According to DFT (PBEsol), Li2PbO3 [C2/c] (remark: doubtful) has a mean electronic dielectric constant ε∞ of 5.489 and a mean long-wavelength refractive index of 2.343. According to PBE+D3(BJ), Li4PCl [R-3m] (-4.5% biaxial strain in the (0001) plane) (remark: doubtful) has a mean electronic dielectric constant ε∞ of 4.817 and a mean long-wavelength refractive index of 2.195. According to DFT (PBE), spinel CdIn2O4 [Fd-3m] (remark: doubtful) has a mean electronic dielectric constant ε∞ of 5.258 and a mean long-wavelength refractive index of 2.293. At the DFT (LDA) level, WS2 [P63/mmc] shows a mean electronic dielectric constant ε∞ of 11.87 and a mean long-wavelength refractive index of 3.446. In the lab, it shows a refractive index of 3.75 (at 1550 nm, in the basal plane, spectroscopic ellipsometry). In the lab, WS2 (3R, R3m) shows an electronic permittivity of 6.8 (along c, 77 K, derived from reflectance at 0.83 um, liquid-nitrogen temperature). At the PBE+D3(BJ) level, ordered W0.5Mo0.5SSe [P-6m2] (uniaxial [1-100] strain of -0.75%) (remark: doubtful) shows a mean electronic dielectric constant ε∞ of 13.04 and a mean long-wavelength refractive index of 3.612. At the DFT (PBEsol) level, zincblende ZnSe (+1% biaxial strain in (001), no Poisson relaxation) (remark: doubtful) shows a mean electronic dielectric constant ε∞ of 7.556 and a mean long-wavelength refractive index of 2.749. In the lab, unstrained ZnSe (F-43m) shows an electronic permittivity of 5.7 and a refractive index of 2.4 (infrared). According to DFT (PBE), zincblende ZnTe (uniaxial [001] strain of +0.8%) (remark: doubtful) has a mean electronic dielectric constant ε∞ of 9.145. As measured, unstrained ZnTe (F-43m) has an electronic permittivity of 7.28 (300 K). According to DFT (PBEsol), cubic SrTiO3 [Pm-3m] has a mean electronic dielectric constant ε∞ of 6.357, a mean long-wavelength refractive index of 2.521 and a signed birefringence (nε − nω) of 0.000. In the lab, SrTiO3 (Pm-3m) shows an electronic permittivity of 6.1 (from refractive index squared) and a refractive index of 2.4028 (at 600 nm). In the lab, SrTiO3 (phase not stated) shows a size of the birefringence of 0.001 (single crystal, 99% 18O-substituted, ferroelectric, approximate low-temperature maximum, zero field, rotating analyzer). At the PBE+D3 level, α-LiAlO2 [R-3m] (+1% (0001) biaxial strain) shows a mean electronic dielectric constant ε∞ of 3.106. At the DFT (PBEsol) level, NbFeSb [F-43m] (remark: doubtful) shows a mean electronic dielectric constant ε∞ of 23.89 and a mean long-wavelength refractive index of 4.888. At the DFT (PBE) level, TiO2 [Fd-3m] shows a mean electronic dielectric constant ε∞ of 3.172, a mean long-wavelength refractive index of 1.781 and a signed birefringence (nε − nω) of 0.000. In experiments on TiO2 (phase not stated), the refractive index is 2.9 (at 488 nm, 298 K). In experiments on TiO2 (rutile, P42/mnm), the electronic permittivity is 7.33 (low temperature) and the size of the birefringence is 0.279 (single crystal, at 650 nm). According to DFT (PBEsol), LiNbO3 [R3m] has a mean electronic dielectric constant ε∞ of 4.812. Experimentally, LiNbO3 (R3c) has an electronic permittivity of 4.5 (single crystal, at 1060 nm, square of refractive index at 1.06 um). At the RPBE level, Na2PtH6 [Fm-3m] shows a mean electronic dielectric constant ε∞ of 3.234, a mean long-wavelength refractive index of 1.798 and a signed birefringence (nε − nω) of 0.000. According to DFT (PBE), ZrSiO4 [F-43m] has a mean electronic dielectric constant ε∞ of 2.312, a mean long-wavelength refractive index of 1.520 and a signed birefringence (nε − nω) of 0.000. When ZrSiO4 (phase not stated) is measured, the electronic permittivity is 3.8 (refractive index squared). When ZrSiO4 (zircon, I41/amd) is measured, the refractive index is 1.92 (visible light) and the size of the birefringence is 0.059 (at 589 nm). At the DFT (LDA) level, 4H-SiC [P63mc] shows a mean electronic dielectric constant ε∞ of 7.139. In experiments on SiC (P63mc), the electronic permittivity is 6.56 (4-layer polytype, in the basal plane, long-wavelength limit of Cauchy fit to measured indices). At the DFT (PBEsol) level, villiaumite (NaF) (-2% (111) biaxial strain) shows a mean electronic dielectric constant ε∞ of 1.892, a mean long-wavelength refractive index of 1.375 and a signed birefringence (nε − nω) of 0.004. Measurements on unstrained NaF (rocksalt, Fm-3m) find an electronic permittivity of 1.74 (long-wavelength electronic). Measurements on unstrained NaF (villiaumite, Fm-3m) find a refractive index of 1.327 (at 589 nm). At the DFT (PBEsol) level, rock-salt LiCl [Fm-3m] (+1% biaxial strain in the (111) plane) shows a mean electronic dielectric constant ε∞ of 3.062, a mean long-wavelength refractive index of 1.750 and a signed birefringence (nε − nω) of 0.000. In experiments on unstrained LiCl (Fm-3m), the electronic permittivity is 2.7 (table mostly at 300 K) and the refractive index is 1.662 (at 589.3 nm, immersion method). At the DFT (PBEsol) level, Cd2InVO6 [C2/m] (remark: doubtful) shows a mean electronic dielectric constant ε∞ of 8.344 and a mean long-wavelength refractive index of 2.889. According to DFT (PBE), Ba2H3NS6 [P-62m] (remark: doubtful) has a mean electronic dielectric constant ε∞ of 4.805 and a mean long-wavelength refractive index of 2.192. According to DFT (PBEsol), AgMgHBr2 [Pmmm] has a mean electronic dielectric constant ε∞ of 5.044 and a mean long-wavelength refractive index of 2.246. According to DFT (PBEsol), cubic BaTiO3 [Pm-3m] has a mean electronic dielectric constant ε∞ of 6.753, a mean long-wavelength refractive index of 2.599 and a signed birefringence (nε − nω) of 0.000. In the lab, it shows a refractive index of 2.4 (cubic, single crystal, approximate, above Curie point, interferometry). In the lab, BaTiO3 (P4mm) shows an electronic permittivity of 5.4. In the lab, BaTiO3 (tetragonal, P4mm) shows a size of the birefringence of 0.055 (single crystal, 298 K, negative, n_c - n_a = -0.055). At the DFT (LDA) level, BaS2 [I4/mmm] (remark: doubtful) shows a mean electronic dielectric constant ε∞ of 5.209 and a mean long-wavelength refractive index of 2.282. At the DFT (LDA) level, rocksalt PbTe (+2.4% biaxial strain in (111), no Poisson relaxation) (remark: doubtful) shows a mean electronic dielectric constant ε∞ of 30.44 and a mean long-wavelength refractive index of 5.518. In experiments on unstrained PbTe (Fm-3m), the electronic permittivity is 32.8 and the refractive index is 5.7 (infrared). According to PBE+D3(BJ), alpha-HgI2 (remark: doubtful) has a mean electronic dielectric constant ε∞ of 6.349 and a mean long-wavelength refractive index of 2.520. Measurements on HgI2 (P42/nmc) find a refractive index of 2.7 (at 589 nm, higher of two listed values).